Sr3As4 (Fdd2)
functional: r2SCAN
theoretical min. direct gap: 1.091 eV

TiO2 (P42/mnm), on the lattice of SnO2
functional: PBEsol
theoretical min. direct gap: 1.517 eV
experiment: unstrained TiO2 (rutile, P42/mnm): smallest direct gap = 3.2 eV

CdHgPCl (Pmm2), -2.4% biaxial strain in the (010) plane
functional: HSE06@PBE
theoretical min. direct gap: 1.819 eV

ordered MoS1.5Se0.5, two-dimensional (2D) nanosheet, +1% biaxial strain in its plane
functional: HSE06@PBE
theoretical min. direct gap: 2.150 eV

AlSb, +3% biaxial strain in the (110) plane
functional: HSE06@PBE
theoretical min. direct gap: 1.334 eV
experiment: unstrained AlSb (F-43m): smallest direct gap = 2.22 eV

ordered W0.5Mo0.5O3 (Amm2), -1% biaxial strain in the (001) plane
functional: r2SCAN
theoretical min. direct gap: 2.031 eV

InAlPAs (Pmm2)
functional: HSE06@PBE
theoretical min. direct gap: 1.558 eV

ordered InSe0.5S0.5 (Pmn21)
functional: HSE06@PBE
theoretical min. direct gap: 2.158 eV

AuLiS2 (C2/c)
functional: HSE06@PBE
theoretical min. direct gap: 1.474 eV

Cs3RbClI3 (R-3m), -1% biaxial strain in the (10-10) plane
functional: PBEsol
theoretical min. direct gap: 3.683 eV

ordered In0.5Al0.5N (P3m1), +1.5% biaxial strain in the (0001) plane, other dimensions held
functional: HSE06@PBE
theoretical min. direct gap: 2.101 eV
experiment: In0.5Al0.5N (alloy, wurtzite, P63mc): optical gap = 2.56 eV (film, sputtered on sapphire, degenerate n-type 10^20-10^21 cm-3, Burstein-Moss shifted)

Sb2Te3, two-dimensional (2D) nanosheet
functional: HSE03
theoretical min. direct gap: 1.069 eV